Calculated properties

Within PBEsol, rhombohedral Ca<sub>2</sub>Zr<sub>3</sub>S<sub>8</sub> [R-3m, #166] is found to have a volume of 23.6 Å3/atom.
tetragonal Zr<sub>2</sub>Ni [I4/mmm, #139] was studied in r²SCAN, where its volume equals 18.5 Å3/atom. In experiments on Zr2Ni (I4/mcm), the volume is 18.47 Å³/atom (diffraction).
BaTh3Au2Ge4 [R-3m] was studied in r²SCAN, where its volume equals 26.6 Å3/atom.
Within r²SCAN, tetragonal AcPtInSn<sub>2</sub> [P4/nmm, #129] is found to have a volume of 26.7 Å3/atom.
monoclinic InTiSBr<sub>5</sub> [Pc, #7] was studied in r2SCAN+rVV10, where its volume equals 28.4 Å3/atom.
Within r²SCAN, tetragonal SrZnH<sub>4</sub> [I4<sub>1</sub>/a, #88] is found to have a volume of 12.4 Å3/atom.
trigonal Li<sub>2</sub>PdCl<sub>6</sub> [P-31m, #162] was studied in vdW-DF-cx, where its volume equals 19.7 Å3/atom.
Within r²SCAN, delafossite CuScO<sub>2</sub> [R-3m, #166] is found to have a volume of 12.7 Å3/atom. In experiments on CuScO2 (R-3m), the volume is 12.75 Å³/atom (diffraction).